Simulation summary

Formula; Symmetry; Case; measured; Theory; Remark; Result
BaZrTe3; Pnma; -; -; HSE06 hybrid DFT; -; cell volume per atom 33.9 Å3/atom
Fe4Zn9; I-43m; -; -; r2SCAN meta-GGA; -; "intermediate-to-maximum principal plasma frequency ratio 1; solar absorptance α_s (flat surface) 36 %; visible light transmittance of a film 10 nm thick 17 %; plasmonic FOM (−Re ε/Im ε) at 633 nm 0.29; optical reflectivity at a wavelength of 633 nm 66 %; polarization contrast in reflectance at 633 nm 0 points"
cinnabar (HgS); -; temperature: 600, bands: hse06, doping: 20; -; r²SCAN's bands fitted to HSE06's (with spin-orbit coupling); -; band gap (+) or band overlap (−) of the band structure used, in HSE06 with SOC 2.11 eV
orthorhombic La4Ga6O15; #46; -; volume 13.54 Å³/atom (293 K, diffraction); r2SCAN meta-GGA; -; cell volume per atom 13.6 Å3/atom
gallite (CuGaS2); -; -; highest zone-centre phonon 372 cm⁻¹ (chalcopyrite, Raman spectroscopy); B3LYP; without LO-TO splitting; maximum zone-center phonon frequency (no LO-TO splitting) 345 1/cm
SrNi5As3; Cmcm; -; -; r2SCAN meta-GGA; -; "frequency of the highest optical mode at q = 0 neglecting LO–TO splitting 306 1/cm; lowest optic-mode frequency ω_opt,min 55 1/cm; frequency of Sr vibrating in phase with its periodic images 117.4 1/cm"
Ba2TiO4; P21/c; -; -; HSE06 hybrid DFT; without LO-TO splitting; maximum zone-center phonon frequency (no LO-TO splitting) 788 1/cm
orthorhombic BaCd4Ge2; #65; -; -; r²SCAN with the coupling to phonons; -; electronic heat capacity coefficient calculated with r2SCAN, after any correction for spin-orbit interaction 6.04 mJ/(mol K²)
orthorhombic VO; #59; temperature: 300, grain: 20, mass of: V, mass: 24.3; -; Boltzmann equation in r²SCAN+U, with V's mass set to 24.3; -; "mean phonon Γ/ω at room temperature (r2SCAN+U BTE, atomic mass of one species altered) 0.33 %; fraction of κ_L due to wave-like tunneling at room temperature from the r2SCAN+U Boltzmann transport equation with one element's atomic mass altered 0.15 %; four-phonon scattering fraction for heat-carrying phonons at room temperature (BTE, r2SCAN+U, one element's mass changed) 10.6 %; mean free path above which phonons carry half of the heat at room temperature (Boltzmann transport equation, r²SCAN+U, altered mass for one element) 51.9 nm"
HfSiO4; I41/amd; -; -; r²SCAN with the gap of HSE06, with independent particles; -; maximum refractive index over all polarization directions at a wavelength of 532 nm 1.92
Ca3BiO; Pm-3m; -; -; r²SCAN+rVV10; -; "shear modulus 29 GPa; modulus of elasticity in tension 74 GPa"
orthorhombic Rb2P2S6; #71; -; -; r²SCAN+rVV10; -; "ρ_calc 2.64 g cm⁻³; energy relative to competing phases -60 meV per atom; E_coh 3.53 eV per atom"
Mn2Ir; Cmmm; (100) surface; -; r2SCAN meta-GGA; -; specific surface energy 2.47 J/m^2
cubic ZrTiZn2; #225; -; -; r2SCAN meta-GGA; -; calculated band-gap energy 0.00 eV
Cu2MgSiTe4; I-42m; temperature: 300; -; Boltzmann equation in the hybrid HSE06; -; "orientationally averaged κ_ph at room temperature from the BTE with HSE06 force constants 5.46 W/mK; LTC in the most thermally resistive direction at room temperature from the phonon Boltzmann equation at the HSE06 level 4.82 W/mK; ratio of largest to smallest principal lattice thermal conductivity at room temperature from the phonon Boltzmann equation at the HSE06 level 1.20; average phonon linewidth as a percentage of frequency at room temperature from a BTE calculation at the HSE06 level 1.27 %; coherence (tunnelling) conductivity normalised to total κ_L at room temperature (HSE06 + BTE) 1.40 %"
cubic Zn8TeSe7; #216; -; -; r2SCAN meta-GGA; -; "ρ_calc 5.33 g cm⁻³; energy relative to competing phases 13 meV per atom; E_coh 2.79 eV per atom"